[PBE+D3(BJ)] CuSb2GaTe5 in P3m1: average volume per atom = 27 Å^3/atom
[GGA-PBE] nickel hexathiohypodiphosphate (NiPS3) in C2/m (remark: doubtful: it includes the strain energy of another functional's geometry): formation energy from the elements = -0.2 eV atom⁻¹
[LDA] CdFePBr, 2D form (remark: not the ground state): magnetization M = 0.8 μB per atom
[MACE-MPA-0 (machine-learned potential)] Sr2NbHfO6 in P4/mmm: formation energy from the elements = -3.2 eV atom⁻¹
[HSE06@PBE] LiGaO2 in P41212, on the lattice of LiAlO2: calculated bandgap = 5.3 eV; vs expt.: unstrained LiGaO2 (orthorhombic, Pna21): band gap 5.6 eV
[optB88-vdW] VPtSe4 in C2/m: calculated bandgap = 0.0 eV
[GGA-PBEsol] ordered In0.25Ga0.25Al0.5Sb in Pm, -0.5% uniaxial deformation along [001]: longest Al bond length in the first coordination shell = 2.701 angstrom, average transverse strain = 0.134 %
[GGA-PBEsol] Ga4AsN3 in Cm: density of electronic states g(E) within roughly 0.2 eV on either side of the Fermi level = 0.082 states/eV per atom
[GGA-PBEsol] B2 ruthenium monoaluminide: average volume per atom = 13 Å^3/atom; vs expt.: volume 13.39 Å³/atom (diffraction)
[GGA-PBE] MnFeCo2 in P2/m: magnetization M = 2.2 μB per atom
[r²SCAN] rhombohedral bismuth iron oxide, 15 GPa: largest atomic spin magnetic moment = 3.912 μ_B; vs expt.: BiFeO3 (perovskite, R3c) at ambient pressure: ordered moment 3.7 μB (for Fe, neutron diffraction)
[r²SCAN] Ba2HfPbO6 in P4/mmm (remark: doubtful): directionally averaged hole effective mass (harmonic mean) = 0.582 mₑ